ordered W0.5Mo0.5O3, isolated sheet by hybrid DFT (HSE06) (remark: doubtful) -> EA 7.9 eV
Mn2CoNi (Fm-3m), at 6 GPa by DFT (PBEsol) -> electronic density of states near the Fermi level (within about 0.2 eV) 0.907 states/eV per atom, average electron speed at the Fermi level 2.100 10⁵ m/s, spin polarization P close to the Fermi level 23.34 %, max. atomic spin moment ms 3.080 μ_B
Y3LuSi6N8O6 (Cm) by MACE-MPA-0 (machine-learned potential) (remark: without LO-TO splitting) -> highest phonon wavenumber at q = 0 (without LO–TO splitting) 1070 cm-1
ZrNbN2 (P4/mmm, no. 123) by DFT (PBE) -> lattice parameter along the a axis 3.184 Å, length of lattice vector c 4.515 Å, density 7.696 g/cm³, mean nearest-neighbor separation 2.251 Å, distance from niobium to the closest atom in its first coordination shell 2.251 Å, first-shell Nb bond distance (max.) 2.258 Å
SnS2 (Fd-3m, no. 227), +2.25% equibiaxial strain in (001) by HSE06@PBE -> computed smallest direct gap 1.939 eV; vs expt.: unstrained SnS2 (CdI2 type, P-3m1): smallest direct gap 2.88 eV (single crystal, forbidden direct transitions, optical absorption)
TlYTe2 (I4/mcm) by GW (G0W0 from PBE) -> computed smallest direct gap 1.802 eV
In6MnSi2O9 (Fm-3m, no. 225) by PBE+U -> lattice parameter along the a axis 10.19 Å
LiFePO4 (Pnma), +1% biaxial strain in the (001) plane by DFT (PBEsol) -> lattice parameter along the a axis 10.33 Å, b-axis lattice constant 6.024 Å, length of lattice vector c 4.651 Å, density 3.620 g/cm³, mean nearest-neighbor separation 1.699 Å, distance from lithium to the closest atom in its first coordination shell 2.088 Å; vs expt.: LiFePO4 (olivine (triphylite), Pnma): a = 10.343, b = 6.018, c = 4.701 Å (300 K, Pnma setting, powder XRD, on the paper's own axes); unstrained LiFePO4 (olivine, Pnma): density 3.6 g/cm³ (theoretical (X-ray) density)
ordered Si0.5Ge0.5 (P-6m2, no. 187) by GFN1-xTB (tight binding) -> lowest optical phonon frequency at Γ (imaginary shown as negative) 62.49 cm-1
BaAg2S2 (P-3m1, no. 164) by PBE0 -> computed VBM–CBM gap 2.7 eV
BaSrTi2O6 (Amm2, no. 38), [010] axis strained uniaxially by +1.5% by rigid-ion Morse (force field) (remark: doubtful) -> volume 13 Å³ per atom
ordered Cd0.8Zn0.2O (I4/m, no. 87) by DFT (PBE) -> E_form -1.0 eV/atom
NiHI (P6_3/mmc, no. 194), [0001] axis strained uniaxially by +0.75% by DFT (PBE) -> strain energy per atom 0.340 meV per atom, uniaxial stress (+ tensile, − compressive) 0.882 GPa
NbC2 (P6/mmm) by WC -> electronic density of states near the Fermi level (within about 0.2 eV) 0.452 states/eV per atom, average electron speed at the Fermi level 8.152 10⁵ m/s
MnZnNi4O8 (F-43m, no. 216) by DFT (r2SCAN) -> net spin moment 0.6 Bohr magnetons per atom
ScTaInC (P6_3mc, no. 186), +1.6% equibiaxial strain in (0001) by LAK -> electronic density of states near the Fermi level (within about 0.2 eV) 0.227 states/eV per atom